Calculated properties

At the DD-r2SCANH level, Cd at the Na position (Cd_{Na}) (site 1 of 2) in Na2LiIrCl6 (R3) (on 1 of 8 sublattice sites) shows a calculated widest gap near the Fermi level of 3.366 eV, a calculated gap between filled and empty levels of 1.999 eV, a net spin moment of the cell of 1 μB and a largest spin moment on one atom of 0.272 μB.
At the GGA-PBEsol level, a neutral Ge-on-Si antisite defect (Ge_{Si}) (site 2 of 7) in GeSi13 (C2) (56-atom simulation cell) shows a calculated widest gap near the Fermi level of 0.449 eV and a calculated gap between filled and empty levels of 0.449 eV.
According to r²SCAN, Cd5HgSe5Te (Cm) has a calculated widest gap near the Fermi level of 0.521 eV and a calculated gap between filled and empty levels of 0.521 eV.
According to r2SCAN+D3(BJ)-ATM, Cs2Ba3Cu2Sb2S10 (P-1) has a calculated widest gap near the Fermi level of 1.585 eV and a calculated gap between filled and empty levels of 1.585 eV.
At the HSE level, Sn at the Si position (Sn_{Si}) in Sr3SiO (Imma) (on 1 of 8 sublattice sites) shows a calculated widest gap near the Fermi level of 0.545 eV and a calculated gap between filled and empty levels of 0.545 eV. Experiment gives undoped Sr3SiO (Pnma) a band gap of 0.84 eV (powder, diffuse reflectance).
At the HSE level, Mn at the Os position (Mn_{Os}) in alpha-osmium tetraphosphide (on 1 of 6 sublattice sites) (remark: doubtful: the step to a band edge, which was taken from another method's bands, may not hold here) shows a calculated widest gap near the Fermi level of 0.954 eV and a calculated gap between filled and empty levels of 0.954 eV. As measured, undoped OsP4 (r, CdP4 type, P21/c) has a band gap of 0.4 eV (powder, 300 to 500 K, thermal gap, twice the resistivity activation energy, resistivity vs temperature).
At the r2SCAN+D4 level, InAl2N3 (R3) shows a calculated widest gap near the Fermi level of 2.453 eV and a calculated gap between filled and empty levels of 2.453 eV.
According to HSE12s, Tl substituting for Sn in SnTi3O7 (P21/m) (1 in 4) has a calculated widest gap near the Fermi level of 1.375 eV, a calculated gap between filled and empty levels of 1.375 eV, a net spin moment of the cell of 1 μB and a largest spin moment on one atom of 0.178 μB.
At the HSEsol level, Li8Mn4Br15Cl (Imm2) shows a calculated widest gap near the Fermi level of 4.359 eV, a calculated gap between filled and empty levels of 4.359 eV and a largest spin moment on one atom of 4.653 μB.
According to RS-DDH, a neutral Y-on-La antisite defect (Y_{La}) in lanthanum yttrium oxide (LaYO3) (P-6m2) (45-atom simulation cell) has a calculated widest gap near the Fermi level of 4.281 eV and a calculated gap between filled and empty levels of 4.281 eV.
At the HSE level, a neutral Cl monovacancy (V_{Cl}) (site 2 of 2) in Na2LiScCl6 (R3) (40-atom simulation cell) shows a calculated widest gap near the Fermi level of 4.450 eV, a net spin moment of the cell of 1 μB, a largest spin moment on one atom of 0.512 μB and a calculated gap between filled and empty levels of 1.057 eV.
At the HSE12s level, CdHg2SeO6 (P-1) shows a calculated widest gap near the Fermi level of 3.131 eV and a calculated gap between filled and empty levels of 3.131 eV.
According to DFT-LDA, the neutral N self-interstitial (N_{i}) in Sc3In2Al3N8 (P2/m) (32-atom simulation cell) (remark: doubtful: the moment doesn't fit the electron count, so bands are partly filled on this k-mesh) has a calculated widest gap near the Fermi level of 0.735 eV and a calculated gap between filled and empty levels of 0.000 eV.
At the PBEsol+D3(BJ) level, Ba3AlN3 (P6_3/m) shows a calculated widest gap near the Fermi level of 0.322 eV and a calculated gap between filled and empty levels of 0.322 eV.
According to HSE, Na at the Hf position (Na_{Hf}) in hafnium silicate (HfSiO4) (I4_1/amd) (16.7% Na doping) has a calculated widest gap near the Fermi level of 4.428 eV, a calculated gap between filled and empty levels of 0.000 eV, a net spin moment of the cell of 3 μB and a largest spin moment on one atom of 0.439 μB. In experiments on undoped HfSiO4 (amorphous), the band gap is 6.0 eV.
According to HSE, Zn at the Mg position (Zn_{Mg}) in Rb2MgMnF6 (P4/mmm) (on 1 of 4 sublattice sites) (remark: not the ground state) has a calculated widest gap near the Fermi level of 4.811 eV, a calculated gap between filled and empty levels of 4.811 eV, a net spin moment of the cell of 20 μB and a largest spin moment on one atom of 4.436 μB.
According to HSEsol, Ga3Al3PAs5 (Pm) has a calculated widest gap near the Fermi level of 1.930 eV and a calculated gap between filled and empty levels of 1.930 eV.
According to HSE, ZnBiInS4 (Imma) has a calculated widest gap near the Fermi level of 1.242 eV and a calculated gap between filled and empty levels of 1.242 eV.
At the PBE0 level, Sr at the Cs position (Sr_{Cs}) in cesium hexafluoroplatinate(IV) (Cs2PtF6) (P-3m1) (25% Sr doping) (remark: doubtful) shows a calculated widest gap near the Fermi level of 3.946 eV.
According to r2SCAN0, S at the Se position (S_{Se}) in Ba2Ag2SeTeF2 (P4mm) (on 1 of 4 sublattice sites) has a calculated widest gap near the Fermi level of 3.216 eV and a calculated gap between filled and empty levels of 3.216 eV.
According to HSE, Se at the Cd position (Se_{Cd}) in wurtz-stannite Ag2CdSiS4 (on 1 of 4 sublattice sites) has a calculated widest gap near the Fermi level of 2.305 eV and a calculated gap between filled and empty levels of 2.305 eV. In the lab, undoped Ag2CdSiS4 (Pmn21) shows a band gap of 2.56 eV (powder, diffuse reflectance).
At the PBE0 level, the neutral F self-interstitial (F_{i}) in InMnVF6 (P312) (27-atom simulation cell) (remark: doubtful) shows a calculated widest gap near the Fermi level of 1.974 eV.
At the BLYP level, a neutral N monovacancy (V_{N}) (site 2 of 7) in Y3Sc2In2N7 (Imm2) (28-atom simulation cell) shows a calculated widest gap near the Fermi level of 0.382 eV and a calculated gap between filled and empty levels of 0.000 eV.
According to GGA-PBEsol, Cd at the Tl position (Cd_{Tl}) in Tl2PdCl3Br (Amm2) (on 1 of 8 sublattice sites) has a calculated widest gap near the Fermi level of 0.750 eV and a calculated gap between filled and empty levels of 0.000 eV.